DFT results

Q: What does PBE give for Cu<sub>2</sub>CsI<sub>3</sub> (space group Cmcm, orthorhombic)?
A: The cell length a is 10.19 Å, the b is 13.74 Å, the c-axis lattice parameter is 6.423 Å, the mass density is 4.731 g/cm^3 and the mean nearest-neighbor separation is 2.881 Å.
As measured, it has a = 10.548, b = 13.172, c = 6.097 Å (diffraction, on the paper's own axes) and a density of 5.01 g/cm³ (single crystal).

Task: estimate the r2SCAN result for ZnMg<sub>5</sub>S<sub>6</sub> (space group C2/m, monoclinic) (-1% [100] uniaxial strain).
Answer: cell length a 18.81 Å, b 3.663 Å, c-axis lattice parameter 6.344 Å, mass density 3.050 g/cm^3, mean nearest-neighbor separation 2.568 Å and min. S–1NN distance 2.544 Å